Computed values

LiBa4Ga5Se12 (space group P-421c), on the r2SCAN+rVV10 structure; DD-RSH-CAM with spin-orbit coupling; calculated band gap: 3.4 eV
spinel CdIn₂S₄, using the r²SCAN-relaxed structure; G0W0 from r²SCAN; calculated band gap: 2.3 eV; vs experiment: band gap = 2.35 eV (single crystal, room-temperature optical absorption)
green phase BaCuHo₂O₅; r²SCAN0 (remark: 4f levels left out); calculated band gap: 5.3 eV
MgBr₂ (magnesium bromide) (space group P3̄m1); PBE0; calculated band gap: 6.5 eV; vs experiment: band gap = 8.2 eV
CsDyZnTe₃ (cesium dysprosium zinc telluride) (space group Cmcm), after r2SCAN+rVV10 structural relaxation; HLE17 (remark: 4f levels left out); calculated band gap: 1.9 eV; vs experiment: band gap = 2.12 eV (approximate value)
rock-salt MnO (space group Fm-3m), on the r2SCAN+U structure; mTASK; calculated band gap: 3.1 eV; vs experiment: band gap = 3.6 eV (manganosite)
rocksalt CoO; B3LYP; calculated band gap: 3.6 eV
Ba₄Ru₃O₁₀ (barium ruthenium oxide) (space group Cmce); optB86b-vdW; calculated band gap: 0.1 eV